Compound; Symmetry; Case; Theory; Remark; Result; lab value
rhombohedral LaNiSi₂; R3̄m, #166; -; MACE-MPA-0 (machine-learned potential); -; atomic volume 18 A^3/atom; -
cubic Al₂WMo; Fm3̄m, #225; -; EAM (force field); doubtful: the cell is unstable against strain in DFT; compression modulus 175 GPa; -
tetragonal CaAlSi; P4/nmm, #129; -; DFT-PBEsol; -; compression modulus 56 GPa; -
orthorhombic NaCa₂TaO₅; Immm, #71; -; DFT (LDA); -; directional harmonic mean hole mass ⟨1/mh*⟩⁻¹ 1.814 m0; -
hexagonal ScZrIn; P6₃/mmc, #194; -; rev-vdW-DF2; doubtful: it includes the strain energy of another functional's geometry; formation energy per atom -0.3 eV/atom; -
β-Si3N4; P63/m; +3.38% shear strain between [0001] and [1-100]; r²SCAN+D3(BJ); -; "mean high-frequency relative permittivity 4.010; orientationally averaged refractive index in the long-wavelength limit 2.002"; "unstrained Si3N4 (P63/m): electronic permittivity 4; unstrained Si3N4 (β, P63/m): refractive index 2.04 (single crystal, at 589 nm, along c, immersion)"
3R-molybdenum disulfide; -; pressure: 1 GPa; optPBE-vdW; without LO-TO splitting; highest optical phonon frequency at Γ 450 cm⁻¹; MoS2 (P63/mmc) at ambient pressure: highest zone-centre phonon 470 cm⁻¹ (300 K, infrared reflectivity)
orthorhombic Nb₂Ru; Fmmm, #69; -; r²SCAN+D3(BJ)+SOC; -; atomic volume 16 A^3/atom; -
LaCuAl5; P4/mmm; -; vdW-DF; -; density of states within about 0.2 eV of the Fermi energy 0.409 states/eV per atom; -
hexagonal VWSe₂Te₂; P6̄m2, #187; -; DFT-HSE06; -; largest on-site spin moment 1.480 Bohr magnetons; -
tetragonal Sr₂TiRuO₆; I4/m, #87; pressure: 10 GPa; DFT-r2SCAN; -; net magnetic moment μ 0.2 μB/atom; -
monoclinic Mg₃ZnS₃Te; Pm, #6; -; DFT-HSE06; -; me* 0.24 m0; -
BiSbAs2; R3m; -0.5% uniaxial strain along [1-100]; r²SCAN+D3(BJ); -; "unit cell dimension a 4.001 Å; cell parameter along the c axis 24.14 Å; D_calc 7.128 g/cm3; nearest-neighbor distance averaged over all atoms 2.738 Å; smallest first-neighbour distance of arsenic 2.707 Å; maximum distance from As to its first-shell neighbors 2.772 Å"; -
chalcopyrite zinc silicon nitride; -; -; SevenNet-l3i5 (machine-learned potential); -; atomic volume 11 A^3/atom; -
orthorhombic AuSn₂; Pnnm, #58; biaxial ε∥ = +1.5%, (010) plane; DFT-r2SCAN; -; "density of states within about 0.2 eV of the Fermi energy 0.420 states/eV per atom; mean in-plane stress (negative in compression) 0.866 GPa"; -
orthorhombic Y₂InBiO₇; Ama2, #40; -; G0W0+BSE; -; refractive index n at 589 nm with electron-hole interaction 2.170; -